{"formula": "Ba3SrPt8Ge2Sb6", "sg": "Fmm2", "xc": "r2SCAN", "density [g/cm³]": 10.50, "mean distance to the nearest neighbour [Å]": 2.832, "lattice constant a [Å]": 9.387, "lattice constant b [Å]": 9.399, "lattice constant c [Å]": 21.05, "mean distance from Ba to its 18 nearest neighbours [Å]": 3.604}
{"formula": "Co2Rh3NiAl6", "sg": "Immm", "xc": "PET-OMat-S (machine-learned potential)", "bulk modulus [GPa]": 177}
{"formula": "α-MoO3", "sg": "Pnma", "measured": "optical gap = 3.05 eV (approximate)", "xc": "DD-r2SCANH", "calculated widest gap near the Fermi level [eV]": 3.856, "calculated gap between filled and empty levels [eV]": 3.856}
{"formula": "Rb2Ag2HfS4", "sg": "C222", "case": "Sr_{Rb}, 1-in-8 replacement", "xc": "r2SCAN+rVV10", "remark": "doubtful", "net spin moment of the cell [μB]": 0.247, "largest spin moment on one atom [μB]": 0.026}
{"formula": "Rb2AuBi", "sg": "Cmcm", "xc": "PBEsol", "shear modulus (Hill average) [GPa]": 5.93, "Young's modulus (Hill average) [GPa]": 15.67, "Poisson's ratio (Hill average)": 0.321}
{"formula": "Sr2PtZn", "sg": "P21/m", "case": "(100) surface, 17.3 Å film", "xc": "N12", "work function [eV]": 2.7}
{"formula": "BiSb3S6", "sg": "P21/m", "xc": "HSE06", "calculated widest gap near the Fermi level [eV]": 1.478, "calculated gap between filled and empty levels [eV]": 1.478}
{"formula": "Ca3Ag2Zn2P4", "sg": "P-3m1", "case": "La_{Ca} (next to 3 Ag, 6 P and 3 Zn), 1-in-9 replacement", "xc": "vdW-DF-cx", "density of states within about 0.4 eV of the Fermi level [states/eV per atom]": 0.213}
{"formula": "NbTeBr3", "sg": "P2/c", "case": "neutral V_{Nb}, supercell of 40 atoms", "xc": "r2SCAN+D3(BJ)", "mean outward shift of the defect site's first shell of neighbours [Å]": -0.022, "largest shift of a host atom [Å]": 0.923}
{"formula": "Fe3C-type Pt3Si", "case": "Cu_{Pt} (site 2 of 2), 1-in-24 replacement", "xc": "HSE06", "remark": "doubtful: it includes the strain energy of another functional's geometry", "substitution energy [eV]": 0.5}
{"formula": "Pd8Zn2As", "sg": "Immm", "case": "(001) surface, 19.7 Å film", "xc": "r2SCAN", "mean distance to the nearest neighbour [Å]": 2.541, "distance between the film's outermost nuclei [Å]": 17.98, "shortest distance between two atoms [Å]": 2.399}
{"formula": "In3Ga4PAs6", "sg": "Cm", "case": "Si_{Ga} (site 3 of 4), 1-in-12 replacement", "xc": "HSE06", "calculated widest gap near the Fermi level [eV]": 0.247, "calculated gap between filled and empty levels [eV]": 0.000}
{"formula": "SnAs2Te4", "sg": "C2/m", "xc": "rev-vdW-DF2", "remark": "doubtful: the gap is so narrow that the bands may be crossed or inverted", "calculated band gap [eV]": 0.0}
{"formula": "TiBi2", "sg": "Fddd", "xc": "OFR2", "density of states within about 0.4 eV of the Fermi level [states/eV per atom]": 0.577}
{"formula": "Ga3NAsSb(010) slab", "sg": "Cm", "case": "thickness t = 7.6 Å", "xc": "HSE06", "remark": "doubtful: it includes the strain energy of another functional's geometry", "surface energy [J/m²]": 0.3}
{"formula": "Ge3C2(110) slab", "sg": "Imm2", "case": "thickness t = 11.4 Å", "xc": "LDA", "calculated smallest direct gap [eV]": 0.274}
{"formula": "Sc4AgZnGa2", "sg": "R-3m", "case": "La_{Sc} (8-fold site), 1-in-16 replacement", "xc": "r2SCAN", "substitution energy [eV]": 0.9}
{"formula": "Janus SnSSe", "sg": "P3m1", "case": "sheet, 1 layer", "xc": "LDA", "mean electron effective mass [electron masses]": 0.32}
{"formula": "Co3Pt2NiSi3", "sg": "P3m1", "case": "Bi_{Si} (next to 7 Co and 1 Pt), 1-in-12 replacement", "xc": "BLYP", "density of states within about 0.4 eV of the Fermi level [states/eV per atom]": 0.728}
{"formula": "Sc3InS", "sg": "Pm-3m", "case": "neutral H interstitial, 40-atom cell, from the pure elements", "xc": "HSE06", "remark": "doubtful: it includes the strain energy of another functional's geometry", "formation energy [eV]": 0.1}
{"formula": "Mg3Cd2HgS6", "sg": "P3m1", "xc": "r2SCAN", "lattice constant a [Å]": 4.100, "lattice constant c [Å]": 19.90}
{"formula": "Sr2ScTaO6", "sg": "C2/m", "case": "Re_{Ta}, 1-in-4 replacement", "xc": "PBEsol", "remark": "doubtful: two programs disagree under PBEsol", "substitution energy [eV]": 5.5}
{"formula": "PrB4", "sg": "P4/mbm", "measured": "saturation moment per atom = 0.42 μB (magnetization)", "xc": "r2SCAN+SOC", "net magnetic moment [μB per atom]": 0.4}
{"formula": "Ta4C2SbAs", "sg": "P-6m2", "case": "Al substituting for As, 1 in 4", "xc": "r2SCAN+D3(BJ)-ATM+SOC", "substitution energy [eV]": 1.6}